DFT results

Compound & Space group & System & Functional & Remark & Highest zone-center phonon frequency [cm⁻¹] & experimental value \\
\hline
cubic TiIrCu$_4$ & F$\bar{4}$3m & - & PET-OMAD-S (machine-learned potential) & without LO-TO splitting & 408 & - \\
monoclinic Ca$_2$TiSnPN$_3$ & Pm & - & MACE-MPA-0 (machine-learned potential) & without LO-TO splitting & 578 & - \\
α-Hf & - & - & PET-OMat-S (machine-learned potential) & without LO-TO splitting & 97 & - \\
tetragonal Np & P4/nmm & biaxial ε$_∥$ = +2.4%, (001) plane & SOGGA11 & without LO-TO splitting & 168 & - \\
orthorhombic SrAuSi$_2$ & Cmcm & - & SevenNet-0 (machine-learned potential) & without LO-TO splitting & 346 & - \\
orthorhombic Ti$_3$Sn$_5$ & Pmmm & - & PET-OMat-S (machine-learned potential) & without LO-TO splitting & 247 & - \\
rhombohedral CuHfNS & R$\bar{3}$m & - & PET-OMat-S (machine-learned potential) & without LO-TO splitting & 578 & - \\
tetragonal Sn$_2$SeO$_5$ & P$\bar{4}$2$_1$c & - & DFT-PBEsol & without LO-TO splitting & 850 & - \\
C6H6INO & P21 & - & r2SCAN+D3(BJ) & without LO-TO splitting & 3343 & - \\
monoclinic ordered BeBr$_{1.5}$I$_{0.5}$ & Cm & - & MACE-MPA-0+D3(BJ) (machine-learned potential) & without LO-TO splitting & 582 & - \\
tetragonal CBrN & P4/nmm & P = 0.5 GPa & HSE06+D3 & without LO-TO splitting & 2331 & CBrN (Pmmn) at ambient pressure: highest zone-centre phonon = 2190 cm⁻¹ (polycrystal, 78 K, Raman) \\
orthorhombic Au$_2$HgSnS$_2$Te$_2$ & Fmm2 & - & MACE-MPA-0 (machine-learned potential) & without LO-TO splitting & 270 & - \\
HfPd2In & P4/mmm & -1.5% uniaxial strain along [100] & DFT-PBEsol & without LO-TO splitting & 164 & - \\
VAu2Ag6 & C2/m & - & MACE-MPA-0 (machine-learned potential) & not the ground state; without LO-TO splitting & 145 & - \\
cubic USi$_3$ & Pm$\bar{3}$m & biaxial ε$_∥$ = +1.5%, (001) plane & DFT-PBEsol & without LO-TO splitting & 322 & - \\
monoclinic C$_2$H$_3$N & P2$_1$/c & P = 6 GPa & HSE06+D3(BJ) & without LO-TO splitting & 3206 & C2H3N (P21/c) at ambient pressure: highest zone-centre phonon = 3000 cm⁻¹ (81 K, infrared transmission) \\